{"formula": "GaInAsSb", "sg": "P3m1", "case": "(11-20) surface, 8.7 Å film", "xc": "MS2", "theoretical smallest direct gap [eV]": 1.137}
{"formula": "tetragonal ordered LiCl0.5Br0.5", "sg": "P4/mmm", "case": "(1 1 0) surface, slab thickness = 16.0 Å", "xc": "HSE06@PBE", "theoretical smallest direct gap [eV]": 6.508}
{"formula": "Ga2TeSe", "sg": "P3m1", "case": "sheet, 2 layers", "xc": "PBE0@PBE", "theoretical smallest direct gap [eV]": 2.239, "lab value": "GaTe0.5Se0.5 (alloy, monoclinic, C2/m): band gap = 1.8 eV (nanostructure, photoluminescence)"}
{"formula": "monoclinic LiSrSbS3", "sg": "P2_1/c", "case": "(0 0 1) surface, slab thickness = 12.1 Å", "xc": "HSE06@PBE", "theoretical smallest direct gap [eV]": 2.547}